[DFT-HSE06] cobalt(II) aluminate (#227): calculated bandgap = 5.10 eV; vs experiment: CoAl2O4 (Fd-3m): band gap 3.9 eV (powder, nanostructure, diffuse reflectance)
[DFT-r2SCAN] Ag12Sr (#139): calculated bandgap = 0.00 eV
[r2SCANh] defect chalcopyrite cadmium gallium telluride: calculated bandgap = 2.11 eV
[DD-RSH-CAM with spin-orbit coupling] GaLiRb2F6 (#166): calculated bandgap = 13.21 eV
[DFT-HSE06] Cu3NaO2 (#72): calculated bandgap = 2.28 eV
[DFT-r2SCAN] Bi3Lu3Sr2Ba4O18 (#8): calculated bandgap = 2.29 eV
[DFT-HSE06] AlSiTe3 (P-31m): calculated bandgap = 1.69 eV
[an optimally tuned hybrid with spin-orbit coupling] ScBiSe3 (#62): calculated bandgap = 1.48 eV
[DFT-HSE06] Zn2SiS4 (I-42m): calculated bandgap = 4.11 eV
[DFT-r2SCAN] Fe8V4Tb (#139) (remark: 4f levels left out): calculated bandgap = 0.00 eV
[an optimally tuned hybrid] orthorhombic magnesium metasilicate perovskite: calculated bandgap = 9.60 eV; vs experiment: MgSiO3 (enstatite, Pbca): band gap 8.8 eV (300 K, normal-incidence specular reflectance)
[DFT-r2SCAN] LaCu3Ru4O12 (Im-3): calculated bandgap = 0.00 eV
[DFT-HSE06] SmNaTe2 (#166) (remark: 4f levels left out): calculated bandgap = 1.79 eV
[DFT-r2SCAN] dibismuth tetroxide (#15): calculated bandgap = 1.65 eV; vs experiment: optical gap 2.0 eV (at an unstated temperature)
[DD-RSH-CAM] forsterite (dimagnesium silicate) (#62): calculated bandgap = 9.17 eV; vs experiment: band gap 7.8 eV (forsterite)
[DFT-HSE06] Tl2S3 (Cc): calculated bandgap = 1.22 eV
[r2SCAN+rVV10] ordered MgTe0.75S0.25 (#115): calculated bandgap = 2.69 eV
[DFT-HSE06] Y2ZrO5 (C2/c): calculated bandgap = 4.80 eV
[DFT-HSE06] KAg2SbSe4 (Ama2): calculated bandgap = 0.48 eV
[r2SCANh] Sr2Ti6O11N2 (Cm): calculated bandgap = 2.97 eV
[DFT-HSE06] Ba3SeO6 (#12): calculated bandgap = 4.55 eV
[DFT-HSE06] La2PbTe4 (#12): calculated bandgap = 1.58 eV
[DD-r2SCANH with spin-orbit coupling] ordered BeSiAs1.5P0.5 (#5): calculated bandgap = 1.66 eV
[DFT-HSE06] KLaTe2 (R-3m): calculated bandgap = 2.20 eV